SrAl2O4 (P21) by LAK -> lattice constant a 5.188 Å, unit-cell edge length b 8.853 Å, cell length c 8.486 Å, crystallographic angle β 93.46 ° [experiment: a = 8.447, b = 8.816, c = 5.163 Å (diffraction, on the paper's own axes)]
monoclinic osmium digermanide (C2/m) by DFT (r2SCAN) -> lattice constant a 9.011 Å, unit-cell edge length b 3.118 Å, cell length c 7.719 Å